Calculations on Mo3Cr (space group Fm-3m) with DFT-r2SCAN yield a largest atomic moment of 1.22 μB, a magnetisation of 0.06 T and a size of the spin polarisation at Fermi level of 7 %. With DFT-r2SCAN, we obtain for Sc3TaZn3 (space group R3m) (remark: the magnetic order is undecided) a largest atomic moment of 0.13 μB, a magnetisation of 0.06 T, a size of the spin polarisation at Fermi level of 37 % and a lead of parallel spins over the best other order of 4 meV per magnetic atom. With r2SCAN+rVV10, we obtain for VS2 (space group P-6m2) (remark: the magnetic order is undecided) a largest atomic moment of 0.92 μB, a magnetisation of 0.00 T and a lead of parallel spins over the best other order of -1 meV per magnetic atom. With r2SCAN+U, we obtain for Li2Al2CrSbO8 (space group Cm) a largest atomic moment of 2.37 μB, a magnetisation of 0.00 T and a lead of parallel spins over the best other order of -30 meV per magnetic atom. Calculations on Lu2Se (space group P63/mmc) with DFT-PBEsol (remark: the magnetic order is undecided) yield a largest atomic moment of 0.14 μB, a magnetisation of 0.14 T and a size of the spin polarisation at Fermi level of 17 %. With r2SCAN+rVV10, we obtain for La2CoAg (space group P21/m) a largest atomic moment of 1.10 μB, a magnetisation of 0.00 T, a size of the spin polarisation at Fermi level of 0.00 % and a lead of parallel spins over the best other order of -33 meV per magnetic atom. With r2SCAN+rVV10, we obtain for Fe13Ge2 (space group P-1) a largest atomic moment of 2.79 μB, a magnetisation of 2.18 T, a size of the spin polarisation at Fermi level of 30 % and a lead of parallel spins over the best other order of 77 meV per magnetic atom. Calculations on Ba2CuIrO6 (space group I4/m) with DFT-r2SCAN yield a largest atomic moment of 1.09 μB, a magnetisation of 0.00 T and a lead of parallel spins over the best other order of -17 meV per magnetic atom. With DFT-r2SCAN, we obtain for ZrFeAl (space group Cmcm) (remark: the magnetic order is undecided) a largest atomic moment of 2.50 μB, a magnetisation of 0.00 T, a size of the spin polarisation at Fermi level of 0.00 % and a lead of parallel spins over the best other order of -3 meV per magnetic atom. With r2SCAN+U, we obtain for Mg30CrVO32 (space group P4/mmm) (remark: the magnetic order is undecided) a largest atomic moment of 3.17 μB, a magnetisation of 0.02 T and a lead of parallel spins over the best other order of -2 meV per magnetic atom. With DFT-r2SCAN, we obtain for triiron phosphide (Fe3P) (space group Fm-3m) a largest atomic moment of 2.71 μB, a magnetisation of 1.70 T, a size of the spin polarisation at Fermi level of 18 % and a lead of parallel spins over the best other order of 103 meV per magnetic atom. Experiment gives Fe3P (I-4) an ordered moment of 2.12 μB (for Fe, neutron diffraction). Experiment gives Fe3P (tetragonal, I-4) a saturation magnetisation of 1.19 T (293 K). Calculations on WFeB (space group Pnma) with DFT-r2SCAN yield a largest atomic moment of 2.00 μB, a magnetisation of 0.00 T, a size of the spin polarisation at Fermi level of 0.00 % and a lead of parallel spins over the best other order of -65 meV per magnetic atom. As measured, WFeB (Pnma) has an ordered moment of 0.8 μB (for Fe, 8 K, neutron powder diffraction). Calculations on Ni5SnSe2 (space group I4/mmm) with DFT-r2SCAN (remark: the magnetic order is undecided) yield a largest atomic moment of 0.30 μB, a magnetisation of 0.00 T, a size of the spin polarisation at Fermi level of 0.00 % and a lead of parallel spins over the best other order of -3 meV per magnetic atom. Calculations on RaY2NiO5 (space group Immm) with DFT-r2SCAN yield a largest atomic moment of 1.54 μB, a magnetisation of 0.00 T and a lead of parallel spins over the best other order of -83 meV per magnetic atom. Calculations on SmFeCo (space group Imma) with DFT-r2SCAN (remark: 4f moments left out) yield a largest atomic moment of 2.70 μB, a magnetisation of 0.72 T, a size of the spin polarisation at Fermi level of 54 % and a lead of parallel spins over the best other order of 64 meV per magnetic atom. With DFT-r2SCAN, we obtain for Sr2Ti2As2OF2 (space group I4/mmm) a largest atomic moment of 0.46 μB, a magnetisation of 0.00 T and a lead of parallel spins over the best other order of -25 meV per magnetic atom. Calculations on Y12Co6Cu (space group Im-3) with DFT-r2SCAN yield a largest atomic moment of 0.91 μB, a magnetisation of 0.07 T, a size of the spin polarisation at Fermi level of 1 % and a lead of parallel spins over the best other order of 5 meV per magnetic atom. With r2SCAN+rVV10, we obtain for La11Ni4Zn9 (space group Cmmm) (remark: the magnetic order is undecided) a largest atomic moment of 0.07 μB, a magnetisation of 0.01 T, a size of the spin polarisation at Fermi level of 2 % and a lead of parallel spins over the best other order of 1 meV per magnetic atom. With DFT-r2SCAN, we obtain for MnSb2O6 (space group P-31m) a largest atomic moment of 4.32 μB, a magnetisation of 0.00 T and a lead of parallel spins over the best other order of -7 meV per magnetic atom. When it is measured, the saturation moment per atom is 0.5444 μB (powder, in a saturating field, 2.4 K, pulsed-field magnetisation up to 25 T). When MnSb2O6 (P321) is measured, the ordered moment is 4.12 μB (for Mn, 6 K, neutron powder diffraction). With r2SCAN+U, we obtain for Cu2MoO5 (space group C2/m) (remark: the magnetic order is undecided) a largest atomic moment of 0.70 μB, a magnetisation of 0.11 T and a lead of parallel spins over the best other order of -6 meV per magnetic atom. With DFT-r2SCAN, we obtain for Zr2Co2Pb (space group Cmmm) a largest atomic moment of 1.25 μB, a magnetisation of 0.00 T, a size of the spin polarisation at Fermi level of 0.00 % and a lead of parallel spins over the best other order of -14 meV per magnetic atom. Calculations on Cr2TeO6 (space group P42/mnm) with DFT-r2SCAN yield a largest atomic moment of 2.36 μB, a magnetisation of 0.00 T and a lead of parallel spins over the best other order of -37 meV per magnetic atom. Measurements on Cr2TeO6 (P42/mnm) find an ordered moment of 2.5 μB (tetragonal, for Cr, neutron diffraction). Calculations on Zr2CoNi (space group Amm2) with DFT-r2SCAN yield a largest atomic moment of 0.89 μB, a magnetisation of 0.00 T, a size of the spin polarisation at Fermi level of 0.00 % and a lead of parallel spins over the best other order of -9 meV per magnetic atom. With DFT-r2SCAN, we obtain for Cu3Nb2O8 (space group P-1) a largest atomic moment of 0.66 μB, a magnetisation of 0.00 T and a lead of parallel spins over the best other order of -11 meV per magnetic atom. When it is measured, the ordered moment is 0.89 μB (for Cu, the larger of two copper sites' moments, at 1.6 K, by neutron diffraction, on a powder).